We ran AM05 on orthorhombic Nb<sub>3</sub>Si (#59) and found that its formation energy is -0.3 eV atom⁻¹.
We ran DFT (PBEsol) on tetragonal BaSrMg<sub>2</sub>Co<sub>2</sub>Ga<sub>4</sub> (#123) (1/1 superlattice) and found that its formation energy is -0.3 eV atom⁻¹.
We ran MACE-MPA-0 (machine-learned potential) on tetragonal CaMg<sub>2</sub>InO (#123) and found that its volume per atom is 19 Å³/atom.
When rock salt VN (#225) is calculated with r2SCAN meta-GGA, the volume per atom is 9 Å³/atom. In experiments on it, the volume is 8.77 Å³/atom (diffraction).
We ran r2SCAN meta-GGA on hexagonal Pt<sub>2</sub>B (#194) and found that its formation energy is -0.2 eV atom⁻¹.
We ran SevenNet-l3i5 (machine-learned potential) on tetragonal La<sub>2</sub>Rh<sub>4</sub>Si<sub>4</sub>ON (#129) (2/2 superlattice) and found that its formation energy is -1.2 eV atom⁻¹.
When a sheet of PbAt<sub>2</sub> (two stacked monolayers, same orientation, astatine above deeper-lying astatine) is calculated with r2SCAN+rVV10, the IP is 6.0 eV.
When O1-NiO<sub>2</sub> (#164) is calculated with HSE06 hybrid DFT (remark: doubtful: it includes the strain energy of another functional's geometry), the formation energy is -0.7 eV atom⁻¹.